Computed values

Cu6La2P3 (P-62m)
functional: DFT-r2SCAN
colour parameter L*: 72
CIELAB red-green coordinate a*: 1
CIELAB b* (+ yellow, − blue): -1
chroma C*: 1

PtSc2 (Pnma)
functional: DFT-r2SCAN
average volume per atom: 20 Å³/atom
lab value: volume 20.24 Å³/atom (diffraction)

SbSeCl9 (P2_1/m)
functional: r²SCAN+rVV10
average atomic basin volume of antimony from Bader analysis: 12.3 Å³
average atomic basin volume of selenium from Bader analysis: 14.6 Å³
average atomic basin volume of chlorine from Bader analysis: 29.8 Å³

TlRuLa3 (P6_3/m)
functional: DFT-r2SCAN
distance between the nearest lanthanum and ruthenium atoms: 2.81 Å
distance between the nearest lanthanum and thallium atoms: 3.53 Å